Calculated properties

Compound	Space group	System	Theory	Remark	Result	observed
Cu3AsS4	P-43m, No. 215	uniaxial [001] strain of +3%	HSE	-	theoretical band gap 0.00 eV	unstrained Cu3AsS4 (Pmn21): band gap 1.28 eV (powder, diffuse reflectance absorption edge)
CuMn2NbO6	R3, No. 146	-	r²SCAN	-	compression modulus 122 GPa	-
TiPd4Ge3	I4/mmm, No. 139	-	r²SCAN	-	enthalpy of formation -0.35 eV/atom	-
ordered Cd0.4Zn0.6Te	I-4m2, No. 119	-	r²SCAN	-	enthalpy of formation -0.55 eV/atom	-
Cr2Co3	I4/mmm, No. 139	at 5 GPa	GGA-PBEsol	-	density of states within about 0.2 eV of the Fermi energy 1.156 states/eV per atom	-
CoNiSi2	P2_1, No. 4	+3.6% [010]/[001] shear strain	GGA-PBEsol	-	density of states within about 0.2 eV of the Fermi energy 0.408 states/eV per atom; strain energy 4.431 meV per atom; tangential stress 3.612 GPa	-
BaAg2GeS3Se	P2_1, No. 4	-	GGA-PBEsol	-	enthalpy of formation -0.78 eV/atom	-
CoIrAgCu	Pmm2	-	GGA-PBEsol	-	compression modulus 202 GPa	-
Ag3TlZrS4	P-43m, No. 215	-	HSE	-	atomic volume 27.9 Å³ per atom	-
TaTi2C	Cmmm	-	PET-OMat-S (machine-learned potential)	-	compression modulus 155 GPa	-
BaHfSb2O8	C2/m, No. 12	with the lattice vectors of BaHfAs2O8	GGA-PBEsol	doubtful	directional harmonic mean hole mass ⟨1/mh*⟩⁻¹ 1.420 m₀	-
C2H6Zn	P2_1/c, No. 14	at 8 GPa	PET-OMat-S+D3(BJ) (machine-learned potential)	without LO-TO splitting	highest Γ-point phonon frequency 3133 cm⁻¹	-
Co4Pt5Ni	P2/m, No. 10	-	GGA-PBEsol	-	lattice parameter a 4.513 Å; length of lattice vector b 2.658 Å; cell parameter along the c axis 10.82 Å; theoretical density 16.34 g/cm³; mean nearest-neighbour distance 2.596 Å; cell angle beta (conventional cell) 96.19 deg	-
Re2IrNi3Ga2	P-4m2, No. 115	with the lattice vectors of Mn2IrNi3Ga2	GGA-PBEsol	-	mean nearest-neighbour distance 2.495 Å; average of the 12 shortest interatomic distances from the Re site 2.592 Å	-
Na2YAsO4	P2/m, No. 10	-	GGA-PBEsol	without LO-TO splitting	highest Γ-point phonon frequency 507 cm⁻¹	-
Fe5Ga2Si	I4/mmm	-	r²SCAN	-	net magnetization 1.22 Bohr magnetons per atom	-
Ta4Nb2C3	P3m1, No. 156	-	r²SCAN	-	atomic volume 13.9 Å³ per atom	-
LaCoSiP	P4/nmm, No. 129	-	r²SCAN	-	net magnetization 0.13 Bohr magnetons per atom	-
BePb3S3Se	Pmmm, No. 47	-	HSE	-	density of states within about 0.2 eV of the Fermi energy 0.064 states/eV per atom	-
zinc germanium arsenide	P-4m2, No. 115	-	PET-OMat-S (machine-learned potential)	-	compression modulus 59 GPa	-
aluminum monosulfide	Cmcm, No. 63	with the lattice vectors of GaS	LDA	-	directional harmonic mean hole mass ⟨1/mh*⟩⁻¹ 0.529 m₀	-
PbMgYTaO6	F-43m, No. 216	-	GGA-PBEsol	-	theoretical minimum direct band gap 3.223 eV	-
Nb3TeBr7	P3m1, No. 156	-	RS-DDH	-	theoretical minimum direct band gap 1.551 eV	-
RhNiCu3Al5	P4mm, No. 99	(100)-plane biaxial strain: -2%	HSEsol	-	theoretical band gap 0.00 eV	-